| Crystal | Space group | System | Theory | Result | experiment |
|---|---|---|---|---|---|
| CoNi4Cu5 | P-6m2 | - | PET-OMat-S (machine-learned potential) | Voigt–Reuss–Hill shear modulus 71.11 GPa; Young's modulus (Voigt–Reuss–Hill average) 188.0 GPa; elastic stiffness coefficient c11 296.0 GPa; elastic stiffness coefficient c12 144.5 GPa; elastic stiffness coefficient c13 96.33 GPa; elastic stiffness coefficient c33 320.2 GPa | - |
| MgCd2HgSe4 | Pmm2 | - | DFT (PBE) | Voigt–Reuss–Hill shear modulus 14.97 GPa; Young's modulus (Voigt–Reuss–Hill average) 40.38 GPa; Hill-averaged Poisson ratio 0.348; longitudinal wave velocity of the polycrystalline aggregate 3.443 km s⁻¹; vt (polycrystal) 1.661 km s⁻¹ | - |
| rock-salt InN | Fm-3m | - | DFT (PBE) | bulk elastic modulus 161 GPa | bulk modulus 170 GPa (rocksalt) |
| Mg3Sb2As2P2 | Cmm2 | -0.5% uniaxial strain parallel to [010] | MACE-MPA-0 (machine-learned potential) | strain energy 0.070 meV/atom; applied uniaxial stress (σ > 0 for tension) -0.165 GPa | - |
| Sn2GeSi3N8 | C2 | +1.6% (001) biaxial strain | PET-OMat-S (machine-learned potential) | strain energy 7.034 meV/atom; average in-plane stress (tensile positive) 5.871 GPa | - |
| Fe3Ni3Si2 | Pmmm | - | DFT (PBEsol) | net magnetization 0.81 μ_B/atom | - |
| CaF2-type NiSi2 | - | - | r2SCAN meta-GGA | mean density of states in a window of roughly ±0.2 eV centred on EF 0.272 states/eV per atom; mean magnitude of the group velocity on the Fermi surface 6.753 10⁵ m/s; Voigt–Reuss–Hill shear modulus 58.95 GPa; Young's modulus (Voigt–Reuss–Hill average) 157.8 GPa; elastic stiffness coefficient c11 205.4 GPa; elastic stiffness coefficient c12 141.1 GPa | - |
| NaFeO2 | R-3m | AFM, alternating (10-11) planes | DFT-LDA | volume 9.0 Å^3/atom | NaFeO2 (Pna21): volume 13.60 Å³/atom (diffraction) |